Simulation summary

## GeBiTe3 (R-3)
B1WC results
calculated Eg^dir: 1.009 eV

## ZnGeO3 (R32)
HSE06 results
calculated Eg^dir: 3.896 eV

## Pb4H6Cl10Si4 (P-1), at 1.5 GPa
HSE06+D3 results
calculated Eg^dir: 2.951 eV

## AuZrPO5 (C2/c)
r2SCAN results
calculated Eg^dir: 2.831 eV

## C2N2Se3 (Pnma), at 1 GPa
HSE06+D3(BJ) results
calculated Eg^dir: 2.905 eV

## Sc2P2Se3Te3 (Pm), at 4 GPa
evGW0@r2SCAN results
remark: doubtful
calculated Eg^dir: 0.425 eV

## β-InSe (P63/mmc), (0001) biaxial strain, ε = -2%
PBEsol0 results
calculated Eg^dir: 2.081 eV
expt.: unstrained InSe (P63/mmc): band gap = 1.34 eV (12 K, photoluminescence)

## Rb2GeClBr5 (I4mm), +0.8% biaxial strain in the (001) plane
HSE06 results
calculated Eg^dir: 2.186 eV

## AlHf2NbO8 (I-4m2)
DD-RSH-CAM results
calculated Eg^dir: 5.296 eV
median optical transition energy: 11.32 eV

## Ca2LaNaSe4 (Cmmm), on the lattice of Ca2LaAgSe4
PBEsol+D3 results
calculated Eg^dir: 1.952 eV

## Li2TeCl6 (P-31m), uniaxially strained by +4.5% along [1-100], zero transverse strain
DSH results
calculated Eg^dir: 4.520 eV

## LaSc3O6 (Imm2), +1% biaxial strain in the (010) plane, other dimensions held
AM05 results
calculated Eg^dir: 3.459 eV

## Mg2HfZrN4 (P2/m)
HISS+SOC results
calculated Eg^dir: 2.654 eV
harmonic mean of the directional hole effective masses: 0.501 m_e
VRH shear modulus G: 145.9 GPa
aggregate Young's modulus Y (VRH): 353.7 GPa
polycrystalline Poisson's ratio ν (Hill average): 0.212
polycrystalline longitudinal sound velocity: 7.588 km s⁻¹

## MnSTe (F-43m)
PBEsol0 results
remark: doubtful
calculated Eg^dir: 1.123 eV

## Na2LiSbTe4 (I-4)
WC results
calculated Eg^dir: 0.220 eV

## C11H24Cl6Tl2Te2 (P-1)
LDA results
calculated Eg^dir: 2.411 eV